DFT results

Q: What does LDA+SOC give for SnV2BaO6 (P4/mmm, no. 123)?
A: The N(E) within ~0.2 eV of EF is 0.374 states/eV per atom, the highest spin moment of any atom is 0.192 μ_B and the highest atom-resolved orbital moment mL in absolute value is 0.006 μ_B.

Q: What does PBEsol+DMFT give for Co2O (P-31m, no. 162)?
A: The max. long-lived d moment (PM state) is 1.843 μ_B, the instantaneous d-shell moment (maximum over sites) is 2.090 μ_B and the quasiparticle mass enhancement factor m*/mb is 6.032.

Q: What does DFT (LDA) give for C2N4O4S3 (C2/c, no. 15) (P = 1.5 GPa)?
A: The mean atomic volume is 12.8 A^3/atom.
In the lab, C2N4O4S3 (C2/c) at ambient pressure shows a volume of 15.61 Å³/atom (293 K, diffraction).

Q: What does EAM (force field) give for NiPt4Fe4 (I4/mmm, no. 139) (P = 4 GPa)?
A: The mean atomic volume is 12.2 A^3/atom.

Q: What does vdW-DF-cx give for Cs2CaMn2Te4 (C2/m)?
A: The computed Eg^dir is 1.490 eV.

Q: What does PBEsol+D3 give for C20H10N2 (P-1, no. 2) (P = 3 GPa)?
A: The harmonic average of the effective mass of holes over crystal directions is 2.167 m₀.

Q: What does PET-MAD-S 1.6 (machine-learned potential) give for Mg5SrTe6 (C2/m, no. 12)?
A: The mean atomic volume is 28.2 A^3/atom.

Q: What does DFT-PBEsol give for LaNaCs2Br2Cl4 (I4/mmm, no. 139)?
A: The lattice parameter a is 7.700 angstrom, the lattice parameter c is 11.52 angstrom, the calculated density is 3.545 g/cm³ and the mean nearest-neighbor separation is 2.972 angstrom.

Task: estimate the DFT-HSE06 result for WBa2O5 (Pnma, no. 62).
Answer: mean atomic volume 15.3 A^3/atom

Task: estimate the DFT-r2SCAN result for disilver trioxide (Ag2O3) (Fdd2, no. 43) ((100) plane strained biaxially by -1%).
Answer: longest Ag bond length in the first coordination shell 2.047 angstrom and strain along the (100) plane normal 0.767 %

Task: estimate the vdW-DF3-opt2 result for Hg2Cd2SeTe3 (P3m1, no. 156).
Answer: computed Eg 0.00 eV

Q: What does DFT-PBEsol give for AgTeS2 (Pmn2_1, no. 31) (P = 1 GPa)?
A: The N(E) within ~0.2 eV of EF is 0.247 states/eV per atom.